DFT results

Within HSE06, Mg2AsN3 (space group Cmc21) is found to have a calculated band gap Eg of 3.95 eV.
Within HSE06, orthorhombic barium copper scandium sulfide (BaCuScS3) (space group #63) is found to have a calculated band gap Eg of 1.75 eV. Experimentally, it has a band gap of 2.06 eV (powder, diffuse reflection spectroscopy).
Within DD-RSH-CAM with spin-orbit coupling, monoclinic silver magnesium gallium selenide (AgMgGaSe3) (space group #8) is found to have a calculated band gap Eg of 1.82 eV.
Within DD-r2SCANH with spin-orbit coupling, Zn4Si2O7(OH)2·H2O (space group Imm2) is found to have a calculated band gap Eg of 7.52 eV.
Zn2TeO5 (space group C2/c) was studied in G0W0 with spin-orbit coupling, where its calculated band gap Eg equals 3.57 eV.
orthorhombic holmium aluminum oxide (HoAlO3) (space group #62) was studied in HSE06 (remark: 4f levels left out), where its calculated band gap Eg equals 7.65 eV.
Within HSEsol, M'-TaLuO4 (space group #13) is found to have a calculated band gap Eg of 5.74 eV.
Within r2SCANh, NiTe2O5 (space group Pnma) is found to have a calculated band gap Eg of 3.75 eV.